Compound, Symmetry, System, Theory, Remark, Result, expt.
Sn4PSe3, "I4/mmm, tetragonal", -, PET-MAD-S 1.6 (machine-learned potential), -, lowest q = 0 optical phonon frequency ν_opt (minus sign if imaginary) -27.40 1/cm, -
K3HfNb2O9, "P-3m1, trigonal", "neutral V_K center (site 1 of 2), periodic cell with 30 atoms", r²SCAN, -, mean radial displacement of the defect's first coordination shell (positive outward) 0.014 Å; maximum host-atom displacement 0.070 Å, -
HgZn2Se2Te, P3m1, "(11-20) surface, 8.4 Å film", HSE, -, ionization energy 5.98 eV, -
Ca5Au4Ge (101), "P4/mmm, tetragonal", 10.4 Å thick, GGA-PBEsol, -, work function φ 3.40 eV, -
HfNi2Si2, "I4/mmm, tetragonal", "Sb_Hf center, 1 of 5 replaced", HSE, -, DOS within ~0.4 eV of EF 0.313 states/eV per atom, -
Ti3N, "R-3c, rhombohedral", "Sn_Ti center, 1 of 24 replaced", r²SCAN, -, DOS within ~0.4 eV of EF 0.698 states/eV per atom, -
Ba2V2O7, "C2/m, monoclinic", -, r²SCAN, -, computed minimum vertical band gap 3.799 eV, "Ba2V2O7 (P-1): band gap = 3.09 eV (powder, UV-visible absorption edge)"
La2Pd2ZnSn, "Pmc21, orthorhombic", -, r²SCAN, -, ΔHf -0.84 eV/atom, -
K3NaFe2O8, "P-3m1, trigonal", "Mn_Fe center, 1 of 4 replaced", sX-LDA, doubtful, computed largest energy gap near the Fermi level 1.445 eV, -
Co4Ni2Cu, "P3m1, trigonal", "Ru_Co center (site 6 of 8), with 12.5% ruthenium", HISS, doubtful, net magnetic moment of the simulation cell (spin only) 17.88 μ_B, -
FePd2O6, -, "neutral Pd_Fe center in a sheet, periodic cell with 36 atoms", HSE, "doubtful: the run may have ended in a false, metastable or unconverged electronic or spin state", electron affinity (EA) 6.36 eV, -
CaMg3, "P63/mmc, hexagonal", "Sr_Ca center, 1 of 12 replaced", GGA-PBEsol, -, ΔE_sub 0.19 eV, -
KYbS2, -, "(11-20) film, about 8 Å thick", GGA-PBEsol, -, unit-cell edge length a 6.846 Å; b-axis lattice constant 7.584 Å; average nearest-neighbor distance ⟨dNN⟩ 2.734 Å; thickness excluding van der Waals radii 6.235 Å, -
Ta3S2, I4/mmm, "neutral C interstitial, 25-atom cell, from the pure elements", DFT-LDA, doubtful: it includes the strain energy of another functional's geometry, formation enthalpy 1.61 eV, -
ordered WS1.5Te0.5, "P2/m, monoclinic", "neutral Te_W center (next to 5 S and 1 Te), periodic cell with 24 atoms", HSE06+D3(BJ), doubtful, net magnetic moment of the simulation cell (spin only) 0.500 μ_B; maximum atom-resolved spin moment 0.138 μ_B, -
Ti2CF2 MXene, -, "2D slab, 3 monolayers", r²SCAN, -, work function φ 4.62 eV, -
Ti3Pd5, "P4/mmm, tetragonal", "Hf_Pd center (next to 9 Pd and 5 Ti), 1 of 20 replaced", r²SCAN, -, unit-cell edge length a 3.277 Å; unit cell dimension c 11.63 Å; avg. dopant–NN distance (14 neighbors) 2.976 Å; volumetric strain based on volume per atom 1.674 %, -
GeSi12C, "R3m, rhombohedral", "In_Ge center, 1 of 4 replaced", TM, -, DOS within ~0.4 eV of EF 0.089 states/eV per atom, -
Ti3TaSn2, "P-3m1, trigonal", "neutral V_Ta center, supercell size: 54 atoms, reference: pure elements", r2SCAN+D3(BJ), -, formation enthalpy 1.83 eV, -
NbMo7, "R-3m, rhombohedral", "Zr_Nb center, 1 of 4 replaced", GGA-PBEsol, -, ΔE_sub 0.19 eV, -
ZnN6, "C2, monoclinic", "Au_Zn center, with 25% gold", HSE, -, computed largest energy gap near the Fermi level 2.342 eV; computed ε(lowest unoccupied) − ε(highest occupied) 1.304 eV; net magnetic moment of the simulation cell (spin only) 1 μ_B; maximum atom-resolved spin moment 0.431 μ_B, -
V2Pd5 (110), "C2/c, monoclinic", 8.7 Å thick, HSE, -, net magnetization 0.69 μB/atom, -
Sc2InN (001), "Cmcm, orthorhombic", 4.5 Å thick, HSE, -, computed band gap 0.00 eV, -
V3Ni4Si4, "Immm, orthorhombic", "Ge_Si center (8-fold site), 1 of 12 replaced", GGA-PBEsol, -, ΔE_sub 0.63 eV, -